mBEEF run on antiperovskite Sc3InN (Pm-3m), +0.5% uniaxial strain along [001] finished: calculated band gap E_g = 0.0 eV
LDA (VWN) run on CoPtNi2Si4 (I4mm) finished: calculated band gap E_g = 0.0 eV
WC run on cubic Pd₆Cu₂B (Fm3̄m, No. 225) finished: cell volume per atom = 14 Å³ per atom
rVV10 run on triclinic C₃H₅N₉ (P1̄, No. 2), under 3 GPa pressure finished: cell volume per atom = 9 Å³ per atom [experimental value: C3H5N9 (P-1) at ambient pressure: volume = 9.92 Å³/atom (150 K, diffraction)]
r2SCAN run on cubic TiTa₂Mo (Pm3̄m, No. 221) finished: cell volume per atom = 17 Å³ per atom
HSE06 run on hexagonal Ta₂Sn (P6₃/mmc, No. 194) finished: cell volume per atom = 19 Å³ per atom
PBEsol run on tetragonal MgNi₄Zn₃ (P4/mmm, No. 123) finished: C33 = 175.2 GPa, C44 = 113.9 GPa, Hill-averaged Poisson ratio = 0.303, longitudinal sound velocity v_l (polycrystalline) = 5.478 km s⁻¹, aggregate shear-wave velocity V_S = 2.909 km s⁻¹, θ_D^el = 424.0 K
PET-MAD-S 1.6 (machine-learned potential) run on PoCl2 (P4/mmm), started as P4/mmm finished: ΔE_f = -0.3 eV atom⁻¹
PET-OMAD-S+D3(BJ) (machine-learned potential) run on triclinic C₃₂H₃₀O₈S₂ (P1̄, No. 2), under 1.5 GPa pressure (remark: without LO-TO splitting) finished: ω_max(Γ) = 3121 cm^-1
HSE06 run on Li2InNiF8 (Cmmm) finished: maximum site-projected spin moment = 0.915 μB
MACE-MPA-0 (machine-learned potential) run on rhombohedral BiAlO₃ (R3c, No. 161) finished: ΔE_f = -2.2 eV atom⁻¹
HSE06+D3 run on TiSn2S5Se (Cm) (remark: doubtful) finished: hole effective mass m_h* harmonically averaged over directions = 0.420 mₑ
AM05 run on rutile TiO2 (P42/mnm) finished: cell volume per atom = 10 Å³ per atom [experimental value: volume = 10.41 Å³/atom (diffraction)]
PBEsol run on rhombohedral Ti₅Al₂C₃ (R3̄m, No. 166), -1% [112̄0] uniaxial strain finished: electronic density of states near the Fermi level (within about 0.2 eV) = 0.334 states/eV per atom, strain energy = 1.309 meV atom⁻¹, uniaxial stress σ (positive in tension) = -3.285 GPa
HSE06+D3 run on triclinic C₁₀H₁₀O₄S₂ (P1̄, No. 2), under 4 GPa pressure finished: calculated minimum vertical band gap = 3.943 eV, hole effective mass m_h* harmonically averaged over directions = 1.191 mₑ
r²SCAN+rVV10 run on orthorhombic TiNi₃Au₂ (Cmmm, No. 65), lattice parameters set to TiPd₃Au₂ values finished: calculated band gap E_g = 0.0 eV
r²SCAN+rVV10 run on triclinic NiPtCu₁₂ (P1̄, No. 2) (remark: doubtful: it includes the strain energy of another functional's geometry) finished: ΔE_f = 0.0 eV atom⁻¹
LDA run on In2Al3P5 (R3m), +2% biaxial strain in the (0001) plane finished: hole effective mass m_h* harmonically averaged over directions = 0.266 mₑ
PBEsol+SOC run on orthorhombic VRhCoPt (Pmmm, No. 47) finished: electronic density of states near the Fermi level (within about 0.2 eV) = 0.824 states/eV per atom, maximum site-projected spin moment = 0.867 μB, largest single-atom μ_orb (magnitude) = 0.016 μB
PBEsol run on tetragonal Hf₂Cu₂PbSiAs₂ (P4̄m2, No. 115), lattice parameters set to Hf₂Cu₂GeSiAs₂ values finished: calculated band gap E_g = 0.0 eV
PBEsol run on triclinic Ag₂SnSiTe₄ (P1, No. 1), +4.5% [010] uniaxial strain finished: cell volume per atom = 30 Å³ per atom
rSCAN run on NaBaVF6 (P312), +1% biaxial strain in the (0001) plane, other dimensions held finished: maximum site-projected spin moment = 1.822 μB
LDA run on CdZn2STe2 (C222), -1% biaxial strain in the (001) plane finished: cell volume per atom = 23 Å³ per atom
HSE06 run on CaIrO3 (P6322) finished: cell volume per atom = 13 Å³ per atom [experimental value: CaIrO3 (Cmcm): volume = 11.30 Å³/atom (100 K, diffraction)]